{"compound": "YScInN₃", "space_group": "#107", "system": "neutral Sc vacancy defect, 30 atoms/cell", "method": "DFT (PBEsol)", "remark": "doubtful: the moment doesn't fit the electron count, so bands are partly filled on this k-mesh", "calculated width of the largest electronic gap close to EF [eV]": 1.069, "calculated HOMO-LUMO energy gap ΔEHL [eV]": 0.000}
{"compound": "Sr₂ZrTiO₆", "space_group": "#87", "system": "Y-for-Zr substitution, 1 out of 4", "method": "DFT (PBEsol)", "calculated width of the largest electronic gap close to EF [eV]": 2.730, "calculated HOMO-LUMO energy gap ΔEHL [eV]": 0.000}
{"compound": "In₃AlP₂As₂", "space_group": "#25", "system": "Hg-for-In substitution (site 1 of 2), 8.33% Hg-doped", "method": "DFT (PBEsol)", "calculated width of the largest electronic gap close to EF [eV]": 0.431, "calculated HOMO-LUMO energy gap ΔEHL [eV]": 0.000}
{"compound": "β-Ga2Se3", "space_group": "Cc", "system": "Ge substituting for Ga (site 1 of 2), 8.33% Ge", "method": "PBE0", "remark": "doubtful", "calculated width of the largest electronic gap close to EF [eV]": 1.191, "experimental value": "undoped Ga2Se3 (β, Cc): band gap 2.04 eV (77 K, indirect, electroabsorption)"}
{"compound": "MoSTe", "space_group": "#160", "system": "As-for-S substitution, 8.33% As-doped", "method": "r2SCAN+D3(BJ)", "calculated width of the largest electronic gap close to EF [eV]": 0.420, "calculated HOMO-LUMO energy gap ΔEHL [eV]": 0.000}
{"compound": "ordered SrSe₀.₅S₀.₅", "space_group": "#123", "system": "Sb-for-Se substitution, 1 out of 8", "method": "BLYP", "calculated width of the largest electronic gap close to EF [eV]": 1.963, "calculated HOMO-LUMO energy gap ΔEHL [eV]": 0.000}
{"compound": "Cd2SeTe", "space_group": "R3m", "system": "Sb substituting for Se, 1 in 7", "method": "r2SCANh", "remark": "doubtful", "calculated width of the largest electronic gap close to EF [eV]": 0.552, "calculated HOMO-LUMO energy gap ΔEHL [eV]": 0.552}
{"compound": "vacancy-ordered double perovskite Cs₂SnCl₆", "space_group": "#225", "system": "In-for-Sn substitution, 1 out of 4", "method": "hybrid DFT (HSE06)", "calculated width of the largest electronic gap close to EF [eV]": 3.662, "calculated HOMO-LUMO energy gap ΔEHL [eV]": 0.276, "cell spin magnetic moment [Bohr magnetons]": 1, "maximum local spin moment [Bohr magnetons]": 0.113, "experimental value": "undoped Cs2SnCl6 (Fm-3m): optical gap 4.89 eV (powder, diffuse reflectance)"}
{"compound": "Zn5S4Se", "space_group": "R3m", "method": "DFT (r2SCAN)", "calculated width of the largest electronic gap close to EF [eV]": 2.256, "calculated HOMO-LUMO energy gap ΔEHL [eV]": 2.256}
{"compound": "ordered Li₂Se₀.₂₅S₀.₇₅", "space_group": "#221", "method": "DFT (PBE)", "calculated width of the largest electronic gap close to EF [eV]": 3.097, "calculated HOMO-LUMO energy gap ΔEHL [eV]": 3.097}
{"compound": "GaAl₂As₃", "space_group": "#8", "system": "In-for-Al substitution, 1 out of 10", "method": "HSE06@PBE", "calculated width of the largest electronic gap close to EF [eV]": 2.021, "calculated HOMO-LUMO energy gap ΔEHL [eV]": 2.021}
{"compound": "SiC", "space_group": "Cm", "method": "PBEsol+D3", "calculated width of the largest electronic gap close to EF [eV]": 0.463, "calculated HOMO-LUMO energy gap ΔEHL [eV]": 0.463, "experimental value": "SiC (phase not stated): band gap 2.3 eV (298 K, one of two polymorphs)"}
{"compound": "HfSnGe₂O₈", "space_group": "#5", "method": "HSE06@PBE", "calculated width of the largest electronic gap close to EF [eV]": 4.247, "calculated HOMO-LUMO energy gap ΔEHL [eV]": 4.247}
{"compound": "WMoS₂Se₂", "space_group": "#6", "method": "hybrid DFT (HSE06)", "calculated width of the largest electronic gap close to EF [eV]": 1.322, "calculated HOMO-LUMO energy gap ΔEHL [eV]": 1.322, "experimental value": "WMoS2Se2 (alloy, P63/mmc): optical gap 1.74 eV (nanostructure, UV-Vis absorbance)"}
{"compound": "GaP", "method": "HSE06@PBE", "calculated width of the largest electronic gap close to EF [eV]": 2.268, "calculated HOMO-LUMO energy gap ΔEHL [eV]": 2.268, "experimental value": "band gap 2.24 eV (300 K)"}
{"compound": "InAlPAs", "space_group": "#156", "method": "PBE0@PBE", "calculated width of the largest electronic gap close to EF [eV]": 2.429, "calculated HOMO-LUMO energy gap ΔEHL [eV]": 2.429}
{"compound": "Th2N2Se", "space_group": "I4/mmm", "method": "AM05", "calculated width of the largest electronic gap close to EF [eV]": 1.756, "calculated HOMO-LUMO energy gap ΔEHL [eV]": 1.756}
{"compound": "gamma-GaSe", "space_group": "#160", "system": "Br-for-Se substitution (site 2 of 2), biaxial ε∥ = -1.5% on (0001), 12.5% Br", "method": "PBE+D3(BJ)", "calculated width of the largest electronic gap close to EF [eV]": 0.655, "calculated HOMO-LUMO energy gap ΔEHL [eV]": 0.000, "experimental value": "undoped GaSe (R3m): band gap 2.0 eV"}
{"compound": "Al₃InGa₂P₃As₃", "space_group": "#8", "method": "DFT (PBE)", "calculated width of the largest electronic gap close to EF [eV]": 1.336, "calculated HOMO-LUMO energy gap ΔEHL [eV]": 1.336}
{"compound": "Si", "system": "neutral interstitial Si, 54 atoms/cell", "method": "DFT (PBE)", "calculated width of the largest electronic gap close to EF [eV]": 0.566, "calculated HOMO-LUMO energy gap ΔEHL [eV]": 0.000, "experimental value": "undoped Si (cubic, Fd-3m): band gap 1.12 eV (298 K)"}
{"compound": "cubic BaSnO3", "space_group": "Pm-3m", "method": "WC", "calculated width of the largest electronic gap close to EF [eV]": 0.729, "calculated HOMO-LUMO energy gap ΔEHL [eV]": 0.729, "experimental value": "band gap 3.0 eV (perovskite, approximate)"}
{"compound": "chalcopyrite AgInS₂", "system": "Pt-for-Ag substitution, 1 out of 8", "method": "r2SCANh", "calculated width of the largest electronic gap close to EF [eV]": 0.739, "calculated HOMO-LUMO energy gap ΔEHL [eV]": 0.739, "cell spin magnetic moment [Bohr magnetons]": 1.002, "maximum local spin moment [Bohr magnetons]": 0.569, "experimental value": "undoped AgInS2 (chalcopyrite, I-42d): band gap 1.87 eV (direct)"}
{"compound": "CuBi₂LaSe₅", "space_group": "#156", "method": "HSEsol", "calculated width of the largest electronic gap close to EF [eV]": 0.578, "calculated HOMO-LUMO energy gap ΔEHL [eV]": 0.578}
{"compound": "CsCaH3", "space_group": "R-3m", "system": "neutral O interstitial, under -1% of biaxial strain in the (111) plane (on the ordered crystal's own axes), 45-atom cell", "method": "PBE+D4", "calculated width of the largest electronic gap close to EF [eV]": 2.976, "calculated HOMO-LUMO energy gap ΔEHL [eV]": 2.976}